Within DFT (r2SCAN), PtRhV<sub>2</sub> (P4/mmm) is found to have a shear elastic modulus of 118 GPa, an elastic modulus of 300 GPa, a negative ratio of transverse to axial strain of 0.28, a ρ of 12 g cm⁻³, a bulk modulus −V(∂P/∂V) of 223 GPa and a Ranganathan–Ostoja-Starzewski anisotropy index of 1.1.

Within r2SCAN+rVV10, La<sub>2</sub>SrSe<sub>3</sub> (P-3m1) is found to have a reflectivity (450 nm) of 13 %, a reflectivity (550 nm) of 17 %, a reflectivity (633 nm) of 15 % and a reflectivity (650 nm) of 17 %.

Within r2SCAN+U, FeP<sub>2</sub>TeO<sub>8</sub> (P-1) is found to have an elastic stiffness C24 of -0.6 GPa, an elastic stiffness C25 of -4.7 GPa, an elastic stiffness C26 of 4.1 GPa, an elastic stiffness C34 of 0.8 GPa, an elastic stiffness C35 of -20.2 GPa and an elastic stiffness C36 of 3.7 GPa.

Within DFT (r2SCAN), Sr3Ga4Si2 (C2/m) is found to have a bare intraband plasma frequency ħω_p of 2.99 eV, a minimum unscreened plasma energy over polarizations of 2.58 eV, an energy of the lowest-lying plasmon of 12.48 eV, a solar absorptivity of the opaque material of 58 %, a visible light transmittance of a 10 nm film of 24 % and a width of the hyperbolic frequency range of 0.00 eV.

RhAsSe (P2<sub>1</sub>3) was studied in DFT (r2SCAN), where its elastic stiffness C11 equals 305 GPa, its elastic stiffness C12 equals 62.0 GPa and its elastic stiffness C44 equals 76.7 GPa.

Al<sub>2</sub>CuPdIr<sub>2</sub>Ti<sub>2</sub> (P-4m2) was studied in DFT (r2SCAN), where its average Bader charge of Ti equals 1.53 e, its average Bader charge of Ir equals -2.61 e, its average Bader charge of Pd equals -1.09 e, its average Bader charge of Cu equals -0.53 e and its average Bader charge of Al equals 1.89 e.

Within DFT (r2SCAN), Pt<sub>2</sub>RhMg (P4/mmm) is found to have an interband imaginary permittivity ε″ at 3 eV of 11 and an interband imaginary permittivity ε″ at 5 eV of 4.8.

Experimentally, AlTi2N (P63/mmc) has a shear modulus of 112 GPa (ultrasonic pulse echo), a Young's modulus of 285 GPa (polycrystal, resonant ultrasound spectroscopy), a Poisson's ratio of 0.238 (ultrasonic pulse echo), a density of 4.31 g/cm³ (H phase, 298 K, from X-ray lattice parameters) and a bulk modulus of 169 GPa (MAX phase). Within DFT (r2SCAN), AlTi<sub>2</sub>N (P6<sub>3</sub>/mmc) is found to have a shear elastic modulus of 130 GPa, an elastic modulus of 310 GPa, a negative ratio of transverse to axial strain of 0.19, a ρ of 4.35 g cm⁻³, a bulk modulus −V(∂P/∂V) of 168 GPa and a Ranganathan–Ostoja-Starzewski anisotropy index of 0.04.